Benchmark for Rb2LiVS4 (Fddd)

Volume: calculated: r2SCAN+rVV10 27.12 Å³/atom; r²SCAN 28.18 Å³/atom; r2SCANh 28.14 Å³/atom; GGA-PBEsol 27.04 Å³/atom; PET-OMat-S (machine-learned potential) 29.22 Å³/atom; GGA-PBE 29.29 Å³/atom; CHGNet 0.3.0+D3(BJ) (machine-learned potential) 25.59 Å³/atom; HSE06 28.77 Å³/atom | lab: 27.53 Å³/atom (diffraction)